First-principles data

| formula | space group | case | method | remark | result | observed |
|---|---|---|---|---|---|---|
| tetragonal Sc2AlN3 | I4/mmm | pressurized to 1.5 GPa | HSE06 hybrid DFT | - | calculated smallest direct gap 1.449 eV | - |
| CsSbS2 | R3m | - | r2SCAN meta-GGA | - | calculated smallest direct gap 1.426 eV | - |
| cubic Hf4PdPt3Ge4 | P-43m | at the lattice parameters of Ti4PdPt3Ge4 | HSE06 hybrid DFT | - | calculated smallest direct gap 1.368 eV | - |
| Ba3As2O8 | R-3m | - | DD-r²SCANH+SOC | - | calculated smallest direct gap 8.202 eV | - |
| ScAlN2 | R-3m | -2.4% uniaxial strain along [11-20] | DFT-LDA | - | calculated smallest direct gap 2.346 eV | - |
| rhombohedral Hf3SeS5 | R3 | - | GW (G₀W₀@r²SCAN) | - | calculated smallest direct gap 2.606 eV | Hf3SeS5 (alloy, P-3m1): band gap = 1.73 eV (300 K, optical absorption edge) |
| YAgSSe | R-3m | - | RS-DDH | - | calculated smallest direct gap 2.518 eV | - |
| Zn2STe | P3m1 | +2% uniaxial strain along [11-20] | revTPSS | - | calculated smallest direct gap 0.477 eV | - |
| rhombohedral Mg3HgS2Se2 | R3m | - | evGW0@r²SCAN | - | calculated smallest direct gap 2.438 eV | - |
| GaBNAs | P-6m2 | at 1 GPa | PBE0 | - | calculated smallest direct gap 1.242 eV | - |
| rhombohedral ordered Cd0.6Hg0.4S | R3m | -3% strain along the [0001] axis, no transverse cell relaxation | CAM-B3LYP | - | calculated smallest direct gap 3.671 eV; energy relative to the unstrained cell 7.538 meV/atom; uniaxial stress, positive in tension -3.130 GPa | - |
| Hf5ZrO6 | P-6 | +4.5% shear strain between [1-100] and [0001] | HISS | doubtful | calculated smallest direct gap 0.292 eV | - |
| tetragonal Cs2CaCl2I2 | I4/mmm | +3% strain along the [100] axis, no transverse cell relaxation | DFT (PBEsol) | - | calculated smallest direct gap 4.266 eV | - |
| Ba2Sr2AsSbBr2 | P2/m | - | HSE06 hybrid DFT | - | calculated smallest direct gap 1.582 eV | - |
| rhombohedral BaPbF6 | R-3 | - | HSE06 hybrid DFT | - | calculated smallest direct gap 5.494 eV | - |
| orthorhombic B4P2AsSb | Pmm2 | pressurized to 15 GPa | DD-r²SCANH | - | calculated smallest direct gap 1.375 eV | - |
| In2Sc3N5 | R3m | - | SCAN0 | - | calculated smallest direct gap 3.379 eV | - |
| orthorhombic AuS2Br | C2221 | - | rVV10 | - | calculated smallest direct gap 0.850 eV | - |
| orthorhombic Cs2Pd3Se4 | Fmmm | - | r²SCAN+D3(BJ) | - | calculated smallest direct gap 1.321 eV | - |
| trigonal La3YSe6 | P3m1 | - | HSE06 hybrid DFT | - | calculated smallest direct gap 2.549 eV | - |
| hexagonal Ba3AlN3 | P63/m | - | HISS | - | calculated smallest direct gap 1.573 eV | - |
| AcRhH6 | R-3m | -3% biaxial strain in the (0001) plane, other dimensions held | sX-LDA | - | calculated smallest direct gap 2.684 eV; energy relative to the unstrained cell 11.87 meV/atom; mean in-plane stress, positive in tension -6.612 GPa | - |
| hexagonal La2O3 | P-3m1 | +1.5% strain along the [1-100] axis, no transverse cell relaxation | mBEEF | - | calculated smallest direct gap 4.552 eV | La2O3 (C-form, Ia-3): optical gap = 5.6 eV (film, onset of strong absorption, UV absorption edge) |
| Mg3STe2 | Imm2 | - | HSE06 hybrid DFT | - | calculated smallest direct gap 2.928 eV | - |
| tetragonal Cs2PbCl2Br2 | I4/mmm | - | HSE06 hybrid DFT | - | calculated smallest direct gap 3.286 eV | - |
| trigonal MgZn2O3 | P3m1 | pressurized to 15 GPa | HSE06 hybrid DFT | - | calculated smallest direct gap 3.211 eV | MgZn2O3 (alloy, P63mc): band gap = 3.99 eV (film, optical transmission) |
| MgSe2 | Pnnm | on the lattice of MgTe2 | HISS+SOC | - | calculated smallest direct gap 2.063 eV | - |
| MgCd4S2Se3 | Imm2 | +1.5% biaxial strain in the (001) plane | DFT (PBEsol) | - | calculated smallest direct gap 0.965 eV | - |
| CsSiS3 | P-1 | -0.75% uniaxial strain along [100] | HSE06 hybrid DFT | - | calculated smallest direct gap 3.472 eV | - |
| rhombohedral ScAlPAs | R3m | - | sX-LDA | - | calculated smallest direct gap 1.879 eV | - |
| monoclinic Cs2TeBr3Cl3 | Cm | - | r²SCAN+rVV10 | - | calculated smallest direct gap 2.635 eV | - |
| rhombohedral PdSnF6 | R-3m | - | PBEsol0 | - | calculated smallest direct gap 2.992 eV | - |